Computed values

[HSE] MgHfO3 (#161): computed smallest direct gap = 6.98 eV, bandgap calculated with spin–orbit coupling (SOC) = 6.94 eV
[r²SCAN] SrPd2In5 (#71), point defect V_Sr×, Sr-rich: E_form = 3.30 eV
[r²SCAN] BaHf(BO3)2 (#167): atomic volume = 13.0 Å^3/atom; vs experiment: BaHf(BO3)2 (R3c): volume 13.00 Å³/atom (295 K, diffraction)
[HSE] Hg4ZnSe5 (#160): computed VBM–CBM gap = 0.10 eV
[r²SCAN] ScMgCd14 (P4/mmm): atomic volume = 21.4 Å^3/atom
[r²SCAN] Sc7Pd2Te2 (#44), point defect V_Sc×, Sc-rich: E_form = 1.67 eV
[HSE] MgHg7Cd24Se32 (#215): computed VBM–CBM gap = 1.17 eV
[r2SCAN+U] MgNiO2 (I41/amd), (001) surface: ionization potential = 5.08 eV
[the study of doping limits (r2SCAN+rVV10, against HSE06's band edges)] Y2Te3 (#70): n-type pinning energy below the CBM = -0.93 eV, EF − EV at the p-type doping limit = 0.16 eV
[r2SCAN+U] CaTi2O4-type MgCr2O4: atomic volume = 9.4 Å^3/atom; vs experiment: MgCr2O4 (Fd-3m): volume 10.33 Å³/atom (diffraction)
[r²SCAN] HfTi2Mn (#71): calculated density = 8.31 g/cm^3, energy above the convex hull of competing phases = 21 meV per atom, crystal binding energy relative to isolated atoms = 4.80 eV per atom, Fermi-level density of states = 0.61 per eV per atom
[r2SCAN+rVV10] rock-salt LaTe (Fm-3m): shear modulus of elasticity = 24 GPa, Young's modulus = 64 GPa